DFT results

## Ta₂NbWRu₂ in Cmmm, uniaxial strain ε = -1.5% along [001]
DFT-r2SCAN results
remark: without LO-TO splitting
maximum zone-center phonon frequency (no LO-TO splitting): 241 cm⁻¹

## TeCl₃ in Cm
HSE06+D3 results
remark: without LO-TO splitting
maximum zone-center phonon frequency (no LO-TO splitting): 341 cm⁻¹

## Ni₃Cu₂Ge in Cmmm
MACE-MPA-0 (machine-learned potential) results
remark: without LO-TO splitting
maximum zone-center phonon frequency (no LO-TO splitting): 243 cm⁻¹

## Mg₂BeCdS₄ in R3m
DFT-r2SCAN results
remark: without LO-TO splitting
maximum zone-center phonon frequency (no LO-TO splitting): 628 cm⁻¹

## black P in Cmce, -0.75% uniaxial strain along [100]
r²SCAN+D3(BJ) results
remark: without LO-TO splitting
maximum zone-center phonon frequency (no LO-TO splitting): 486 cm⁻¹
experimental value: unstrained P (orthorhombic A17 black phosphorus, Cmce): highest zone-centre phonon = 467 cm⁻¹ (Raman)

## YZrCu₂Ga₂ in P-6m2
DFT-PBEsol results
remark: without LO-TO splitting
maximum zone-center phonon frequency (no LO-TO splitting): 236 cm⁻¹

## Fe₇Ga in I4/mmm
DFT-HSE06 results
remark: without LO-TO splitting
maximum zone-center phonon frequency (no LO-TO splitting): 290 cm⁻¹

## LaNiAgGa in R3m, in the LaNiCuGa lattice
SevenNet-0 (machine-learned potential) results
remark: without LO-TO splitting
maximum zone-center phonon frequency (no LO-TO splitting): 225 cm⁻¹